Hf3Ti3In2 (C222) | DFT (PBEsol) | K_0: 114 GPa
Sc2GaAl2N5 (R3m) | hybrid DFT (HSE06) | K_0: 243 GPa
TaMoCN (Imm2) | DFT (PBEsol) | K_0: 366 GPa
D1a WNi4 | PET-OMAD-S (machine-learned potential) | K_0: 240 GPa
BaLaNi2Bi2 (P-3m1) | hybrid DFT (HSE06) | K_0: 61 GPa
GaAl2As2Sb (Imm2) | DFT (PBEsol) | K_0: 65 GPa
LaCo2Ga2 (I4/mmm) | MACE-MPA-0 (machine-learned potential) | K_0: 85 GPa
InGa3Sb4 (P-43m) | SG4 | K_0: 49 GPa
Eu2PdPtGe6 (Amm2) | DFT (r2SCAN) | K_0: 90 GPa
Ta2Nb3Ge (R-3m) | DFT (PBEsol) | K_0: 187 GPa
CaPtFeSi2 (I-4m2) | hybrid DFT (HSE06) | K_0: 130 GPa
ScNiGe (P-62m) | SevenNet-0 (machine-learned potential) | K_0: 131 GPa
CaLiScIn (F-43m) | optB88-vdW | K_0: 42 GPa
Hf4BN3 (Pm-3m) | PET-OMAD-S (machine-learned potential) | K_0: 235 GPa
Ga2Te2Se (I4_1md) | PET-OMat-S (machine-learned potential) (remark: doubtful: the cell is unstable against strain in DFT) | K_0: 20 GPa; vs experiment: Ga2Te2Se (defect zincblende, aperiodic 2D vacancy structures, F-43m): bulk modulus = 38 GPa (powder, 300 K, high-pressure X-ray diffraction in diamond anvil cell)
W5VN6 (P-6m2) | DFT (PBEsol) | K_0: 395 GPa
Zr2TiV3O2 (Imm2) | PET-OMat-S (machine-learned potential) (remark: doubtful: the cell is unstable against strain in DFT) | K_0: 108 GPa
Cs2SN2 (R-3m) | DFT (LDA) | K_0: 23 GPa
InSnI3 (C2/m) | DFT (PBEsol) | K_0: 13 GPa
RuRh3 (P-6m2) | SevenNet-0 (machine-learned potential) | K_0: 256 GPa
ScHfCuZn (P4mm) | DFT (PBEsol) | K_0: 107 GPa
Cd3ZnSeTe3 (R3m) | SevenNet-0 (machine-learned potential) | K_0: 35 GPa
LaScCuSi2 (I-4m2) | PET-MAD-S 1.6 (machine-learned potential) | K_0: 78 GPa
Nb5Mo (Cmmm) | hybrid DFT (HSE06) | K_0: 191 GPa
SrNi2In3 (P6/mmm) | DFT (PBEsol) | K_0: 77 GPa
NiCuBi2 (P-3m1) | hybrid DFT (HSE06) | K_0: 84 GPa
Sr3NiO4 (R-3c) | PET-OMat-S (machine-learned potential) | K_0: 82 GPa
CdB2ZrS3O3 (P1) | DFT (PBEsol) | K_0: 33 GPa
Rb2NaTa3O9 (P-3m1) | MACE-MPA-0+D3(BJ) (machine-learned potential) | K_0: 186 GPa
Ti2TaAl3 (Cmmm) | PET-OMAD-S (machine-learned potential) | K_0: 119 GPa
LuInV2O8 (I-4) | PET-OMAD-S (machine-learned potential) | K_0: 147 GPa
Ba2O8IBr3 (C2) | SevenNet-l3i5 (machine-learned potential) (remark: doubtful: the cell is unstable against strain in DFT) | K_0: 16 GPa